Computed values

HSE06 gives V$_{\mathrm{P}}^{0}$ in O$_3$PY$_3$ in P$\bar{1}$ (28-atom cell) a calculated max. energy gap near E$_F$ of 0.494 eV and a calculated electronic gap between occupied and empty levels of 0.000 eV.
r²SCAN+rVV10 gives Se$_{\mathrm{Br}}$ (next to 2 Ge and 1 Mn) in Br$_6$GeMn$_2$ in C2/m (1 in 24) a calculated max. energy gap near E$_F$ of 1.943 eV and a calculated electronic gap between occupied and empty levels of 0.000 eV.
r²SCAN+D3(BJ) gives I$_{\mathrm{Te}}$ (site 2 of 6) in CsSiTe$_3$ in Cc (1 in 24) (remark: doubtful) a calculated max. energy gap near E$_F$ of 0.725 eV.
PBEsol gives Ge$_{\mathrm{O}}$ (3-fold site) in m-zirconium(IV) oxide (1 in 16) a calculated max. energy gap near E$_F$ of 1.736 eV and a calculated electronic gap between occupied and empty levels of 0.771 eV. Experiment gives undoped ZrO2 (P21/c) a band gap of 5.5 eV.
evGW0@r²SCAN predicts that Ga$_2$O$_5$Si in Cmcm has a calculated max. energy gap near E$_F$ of 5.947 eV and a calculated electronic gap between occupied and empty levels of 5.947 eV.
B3LYP predicts that V$_{\mathrm{H}}^{0}$ in Zn-kapellasite (Cl$_2$Cu$_3$H$_6$O$_6$Zn) (36-atom cell) (remark: doubtful) has a calculated max. energy gap near E$_F$ of 1.506 eV.
r²SCAN+rVV10 gives V$_{\mathrm{O}}^{0}$ (next to 1 Mn) in AsMnO$_8$Y$_2$ in I$\bar{4}$m2 (36-atom cell) (remark: doubtful) a calculated max. energy gap near E$_F$ of 0.782 eV.
r2SCAN gives Se$_{\mathrm{As}}$ (site 2 of 4) in Al$_3$As$_6$Ga$_2$In in R3 (1 in 24) a calculated max. energy gap near E$_F$ of 1.245 eV and a calculated electronic gap between occupied and empty levels of 0.000 eV.
HSE06 predicts that V$_{\mathrm{Cd}}^{0}$ (site 2 of 4) in ordered Cd$_{0.875}$Zn$_{0.125}$S in Imm2 (32-atom cell) (remark: doubtful: the moment doesn't fit the electron count, so bands are partly filled on this k-mesh) has a calculated max. energy gap near E$_F$ of 0.914 eV, a calculated electronic gap between occupied and empty levels of 0.000 eV, a total magnetization of the cell of 1.5 μB and a maximum spin magnetic moment on a single atom of 0.222 μB.
B1WC gives V$_{\mathrm{P}}^{0}$ in GaPSSe$_3$ in P1 (36-atom cell) a calculated max. energy gap near E$_F$ of 1.226 eV, a calculated electronic gap between occupied and empty levels of 1.050 eV, a total magnetization of the cell of 1 μB and a maximum spin magnetic moment on a single atom of 0.251 μB.
PBEsol predicts that vanadium incorporated on the germanium sublattice in GeSe$_3$Tl$_2$ in P$\bar{1}$ (1 in 6) has a calculated max. energy gap near E$_F$ of 0.480 eV and a calculated electronic gap between occupied and empty levels of 0.480 eV. In the lab, undoped GeSe3Tl2 (triclinic, P-1) shows a band gap of 1.7 eV.
PBE0 gives Cd$_2$MgTe$_3$ in Cc a calculated max. energy gap near E$_F$ of 2.777 eV and a calculated electronic gap between occupied and empty levels of 2.777 eV.
HSE06 predicts that 4H-zinc monosulfide in P6$_3$mc has a calculated max. energy gap near E$_F$ of 3.423 eV and a calculated electronic gap between occupied and empty levels of 3.423 eV. As measured, it has a band gap of 3.85 eV (4H).
PBEsol gives V$_{\mathrm{Ag}}^{0}$ in Ag$_2$Cl$_6$MnPb in R$\bar{3}$ (30-atom cell) a calculated max. energy gap near E$_F$ of 1.228 eV and a calculated electronic gap between occupied and empty levels of 0.000 eV.
r²SCAN0 gives Al$_2$GeN$_4$Zn in I$\bar{4}$2m a calculated max. energy gap near E$_F$ of 5.439 eV and a calculated electronic gap between occupied and empty levels of 5.439 eV.
r2SCAN predicts that Gd substituting for In in chalcopyrite CuInS2 in I-42d (1 in 8) has a calculated max. energy gap near E$_F$ of 0.538 eV and a calculated electronic gap between occupied and empty levels of 0.538 eV. As measured, undoped CuInS2 (I-42d) has a band gap of 1.5 eV (optical absorption and thermoreflectance).